We ran r2SCAN on FeSi2 (Cmce) and found that its net magnetic moment is 0.00 μB per atom.

We ran LDA on BaMnO3 (P6_3mc) (remark: in its own antiferromagnetic order) and found that its net magnetic moment is 0.00 μB per atom.

When BaCuSeF (P4/nmm) is calculated with optB88-vdW, the volume is 20.6 Å³ per atom.

We ran optB88-vdW on chalcopyrite-type ZnGeP2 and found that its volume is 20.5 Å³ per atom. When ZnGeP2 (I-42d) is measured, the volume is 20.05 Å³/atom (diffraction).

We ran PBE0 on Cd4As2Br3 (Pa-3) (geometry from r2SCAN plus rVV10 nonlocal correlation) and found that its calculated least direct gap is 2.52 eV.

We ran RPBE on Mn5Si3O12 (Ia-3d) and found that its spin moment of Mn is 4.35 μB.

When orthorhombic OsB2 (Pmmn) is calculated with r2SCAN+D3, the elastic constant C33 is 812 GPa, the elastic constant C44 is 202 GPa and the elastic constant C66 is 212 GPa.

When KFeO2 (Pbca) is calculated with HSE06, the calculated least direct gap is 4.76 eV.

When GdAgGe (P-62m) is calculated with LDA, the spin moment of Gd is 6.95 μB.

We ran vdW-DF3-opt2 on CsCl-type TmCd (Pm-3m) and found that its isotropic shear modulus is 29.4 GPa, its isotropic Young's modulus is 76.9 GPa, its isotropic Poisson's ratio is 0.308, its elastic constant C11 is 85.5 GPa, its elastic constant C12 is 57.5 GPa and its elastic constant C13 is 57.5 GPa.

When β-Ag2Te is calculated with HSEsol, the calculated band gap is 0.00 eV. Measurements on Ag2Te (P21/c) find a band gap of 0.06 eV (bulk).

We ran PBE0 on alpha-Cd3P2 (P4_2/nmc) (geometry: r2SCAN) and found that its calculated band gap is 1.27 eV. Experiment gives it a band gap of 0.55 eV (tetragonal, low (cryogenic) temperature).

We ran PBE+D3 on eskolaite (Cr2O3) and found that its electronic permittivity is 10.1. Experimentally, it has an electronic permittivity of 6.5 (from n squared).

When NaAsS2 (P2_1/c) is calculated with OFR2, the volume is 22.7 Å³ per atom. Measurements on it find a volume of 23.13 Å³/atom (diffraction).

We ran r2SCAN on Ga4SnS7 (Pc) and found that its calculated band gap is 2.69 eV. In the lab, it shows a band gap of 3.1 eV.

We ran PBE0 on cubic AlN (F-43m) and found that its formation energy is -1.50 eV per atom. Experimentally, AlN (wurtzite, P63mc) has a formation enthalpy of -318.4 kJ/mol (300 K).